an independent-particle absorption spectrum (r2SCAN, shifted to HSE06's gap) run on Hg2WO4 (space group P21/c) finished: theoretical energy of the absorption threshold above the fundamental gap = 0.19 eV, refractive-index anisotropy at 589 nm = 0.608, refractive index at 589 nm = 2.40
an independent-particle absorption spectrum (r2SCAN, shifted to HSE06's gap) run on La1 O6 Ta3 (space group P6₃22), gap: HSE06, wavelength: 589, thickness: 500 finished: theoretical energy of the absorption threshold above the fundamental gap = 0.51 eV, refractive index at 589 nm = 2.96, refractive-index anisotropy at 589 nm = 0.866
an independent-particle absorption spectrum (r2SCAN, shifted to HSE06's gap) run on As2 Au3 Pt9 Sb14 Y3 Zr9 (space group R3) finished: theoretical energy of the absorption threshold above the fundamental gap = 0.20 eV, refractive-index anisotropy at 589 nm = 0.437, refractive index at 589 nm = 5.36
an independent-particle absorption spectrum (r2SCAN+D4, shifted to HSE06's gap) run on Ga1 Ge1 Se1 (space group R3̄m) finished: theoretical energy of the absorption threshold above the fundamental gap = 0.16 eV, refractive-index anisotropy at 589 nm = 0.060, refractive index at 589 nm = 3.31
an independent-particle absorption spectrum (r2SCAN, shifted to HSE06's gap) run on α-silicon nitride (space group P31c), gap: HSE06, wavelength: 589, thickness: 500 finished: theoretical energy of the absorption threshold above the fundamental gap = 0.43 eV, refractive index at 589 nm = 1.98, refractive-index anisotropy at 589 nm = 0.011 [experimental value: refractive index = 2.1 (α, single crystal)]
DFT-r2SCAN run on La4 O24 Pb4 Ti7 (space group P3), gap: own, wavelength: 775, thickness: 500 finished: theoretical energy of the absorption threshold above the fundamental gap = 0.21 eV, theoretical Kane energy parameter of the lowest vertical band-to-band transition = 0.02 eV, refractive index at 775 nm = 2.49, refractive-index anisotropy at 775 nm = 0.103
an independent-particle absorption spectrum (r2SCAN, shifted to HSE06's gap) run on Ca2 Hf5 O12 (space group P1̄) finished: theoretical energy of the absorption threshold above the fundamental gap = 0.30 eV, refractive-index anisotropy at 589 nm = 0.055, refractive index at 589 nm = 2.01
an independent-particle absorption spectrum (r2SCAN+rVV10, shifted to HSE06's gap) run on Ba2PrAsS2 (space group I4/mmm) (remark: 4f levels left out) finished: theoretical energy of the absorption threshold above the fundamental gap = 0.06 eV, refractive-index anisotropy at 589 nm = 0.175, refractive index at 589 nm = 2.75
an independent-particle absorption spectrum (r2SCAN, shifted to G0W0's gap) run on Mg5 Se7 Zn2 (space group P3m1) finished: theoretical energy of the absorption threshold above the fundamental gap = 1.11 eV, refractive-index anisotropy at 589 nm = 0.153, refractive index at 589 nm = 2.51
an independent-particle absorption spectrum (r2SCAN+U, shifted to HSE06's gap) run on 2H-CuFeO2 (space group P63/mmc), gap: HSE06, wavelength: 589, thickness: 30 finished: theoretical energy of the absorption threshold above the fundamental gap = 0.15 eV, refractive index at 589 nm = 3.60, refractive-index anisotropy at 589 nm = 0.364
an independent-particle absorption spectrum (r2SCAN+rVV10, shifted to HSE06's gap) run on Ca1 Li2 S4 Si4 (space group P3̄m1) finished: theoretical energy of the absorption threshold above the fundamental gap = 0.05 eV, refractive-index anisotropy at 589 nm = 0.180, refractive index at 589 nm = 2.79
an independent-particle absorption spectrum (r2SCAN, shifted to HSE06's gap) run on As2 Br1 Ga2 H1 (space group P3m1) finished: theoretical energy of the absorption threshold above the fundamental gap = 0.07 eV, refractive-index anisotropy at 589 nm = 0.532, refractive index at 589 nm = 2.99
an independent-particle absorption spectrum (r2SCAN, shifted to G0W0's gap) run on Mg2BeP2 (space group P63/mmc) finished: theoretical energy of the absorption threshold above the fundamental gap = 1.28 eV, refractive-index anisotropy at 589 nm = 0.135, refractive index at 589 nm = 2.71
an independent-particle absorption spectrum (r2SCAN, shifted to HSE06's gap) run on Li2CuIn2AlTe6 (space group I-42d), gap: HSE06, wavelength: 248, thickness: 500 finished: theoretical energy of the absorption threshold above the fundamental gap = 0.07 eV, refractive index at 248 nm = 2.69, refractive-index anisotropy at 248 nm = 0.190
an independent-particle absorption spectrum (r2SCAN, shifted to HSE06's gap) run on As1 F1 I6 Mg2 (space group P1̄) finished: theoretical energy of the absorption threshold above the fundamental gap = 0.04 eV, refractive-index anisotropy at 589 nm = 0.205, refractive index at 589 nm = 2.37
an independent-particle absorption spectrum (r2SCAN, shifted to HSE06's gap) run on Li6BP(PO4)2 (space group Imm2) finished: theoretical energy of the absorption threshold above the fundamental gap = 0.00 eV, refractive-index anisotropy at 589 nm = 0.306, refractive index at 589 nm = 1.85
an independent-particle absorption spectrum (r2SCAN, shifted to G0W0's gap) run on zinc-blende Ge₀.₅Si₀.₅ finished: theoretical energy of the absorption threshold above the fundamental gap = 1.39 eV, refractive-index anisotropy at 589 nm = 0.000, refractive index at 589 nm = 3.96
an independent-particle absorption spectrum (r2SCAN+rVV10, shifted to HSE06's gap) run on InAlTe2I2 (space group Pc) finished: theoretical energy of the absorption threshold above the fundamental gap = 0.21 eV, refractive-index anisotropy at 589 nm = 0.071, refractive index at 589 nm = 2.69
an independent-particle absorption spectrum (r2SCAN, shifted to HSE06's gap) run on As4 Cs8 K1 Sb4 Y1 Zr3 (space group C2) finished: theoretical energy of the absorption threshold above the fundamental gap = 0.18 eV
an independent-particle absorption spectrum (r2SCAN, shifted to HSE06's gap) run on Ag2 K2 S4 U1 (space group C2/m) finished: theoretical energy of the absorption threshold above the fundamental gap = 0.46 eV, refractive-index anisotropy at 589 nm = 0.254, refractive index at 589 nm = 2.34
DFT-r2SCAN run on Li2ZnAl2(CN2)5 (space group C222), gap: own, wavelength: 266, thickness: 500 finished: theoretical energy of the absorption threshold above the fundamental gap = 0.84 eV, theoretical Kane energy parameter of the lowest vertical band-to-band transition = 0.20 eV, refractive index at 266 nm = 1.90, refractive-index anisotropy at 266 nm = 0.795
an independent-particle absorption spectrum (r2SCAN+rVV10, shifted to HSE06's gap) run on vanadium dioxide chloride (VO₂Cl) (space group Pnma), gap: HSE06, wavelength: 589, thickness: 500 finished: theoretical energy of the absorption threshold above the fundamental gap = 0.10 eV, refractive index at 589 nm = 2.31, refractive-index anisotropy at 589 nm = 0.251
an independent-particle absorption spectrum (r2SCAN+D4, shifted to HSE06's gap) run on GeS (space group Cmcm), gap: HSE06, wavelength: 589, thickness: 500 finished: theoretical energy of the absorption threshold above the fundamental gap = 0.16 eV, refractive index at 589 nm = 2.41, refractive-index anisotropy at 589 nm = 0.621 [experimental value: GeS (Pnma): refractive index = 3.5 (single crystal, 298 K, zero-frequency limit, electronic part only)]
an independent-particle absorption spectrum (r2SCAN+rVV10, shifted to HSE06's gap) run on Ba1 Li2 S4 Sn1 (space group I4̄2m) finished: theoretical energy of the absorption threshold above the fundamental gap = 0.53 eV, refractive-index anisotropy at 589 nm = 0.022, refractive index at 589 nm = 2.26
an independent-particle absorption spectrum (r2SCAN, shifted to HSE06's gap) run on Br1 F3 H1 Si1 Y1 (space group Pm) finished: theoretical energy of the absorption threshold above the fundamental gap = 0.00 eV, refractive-index anisotropy at 589 nm = 0.291, refractive index at 589 nm = 1.80
an independent-particle absorption spectrum (r2SCAN, shifted to HSE06's gap) run on BaWO3F2 (space group P21), gap: HSE06, wavelength: 355, thickness: 500 finished: theoretical energy of the absorption threshold above the fundamental gap = 0.06 eV, refractive index at 355 nm = 1.90, refractive-index anisotropy at 355 nm = 0.152
an independent-particle absorption spectrum (r2SCAN, shifted to HSE06's gap) run on mercurous molybdate (Hg₂MoO₄) (space group Pc) finished: theoretical energy of the absorption threshold above the fundamental gap = 0.52 eV, refractive-index anisotropy at 589 nm = 0.543, refractive index at 589 nm = 2.52
an independent-particle absorption spectrum (r2SCAN, shifted to HSE06's gap) run on cubic boron arsenide, gap: HSE06, wavelength: 589, thickness: 500 finished: theoretical energy of the absorption threshold above the fundamental gap = 2.28 eV, refractive index at 589 nm = 3.06, refractive-index anisotropy at 589 nm = 0.000 [experimental value: refractive index = 3.29 (at 657 nm, Fabry-Perot interference)]
an independent-particle absorption spectrum (r2SCAN+rVV10, shifted to HSE06's gap) run on Rb2 Te2 (space group P6₃/mmc) finished: theoretical energy of the absorption threshold above the fundamental gap = 0.03 eV, refractive-index anisotropy at 589 nm = 1.066, refractive index at 589 nm = 2.39
an independent-particle absorption spectrum (r2SCAN, shifted to HSE06's gap) run on Ga4 Se5 Zn1 (space group P3m1) finished: theoretical energy of the absorption threshold above the fundamental gap = 0.21 eV, refractive-index anisotropy at 589 nm = 0.011, refractive index at 589 nm = 2.92
an independent-particle absorption spectrum (r2SCAN, shifted to HSE06's gap) run on Au1 O3 Sr2 (space group C2/m) finished: theoretical energy of the absorption threshold above the fundamental gap = 0.05 eV, refractive-index anisotropy at 589 nm = 4.028, refractive index at 589 nm = 3.99
an independent-particle absorption spectrum (r2SCAN+rVV10, shifted to HSE06's gap) run on Cd6 Cs6 Te11 (space group P1), gap: HSE06, wavelength: 589, thickness: 500 finished: theoretical energy of the absorption threshold above the fundamental gap = 0.28 eV, refractive-index anisotropy at 589 nm = 0.264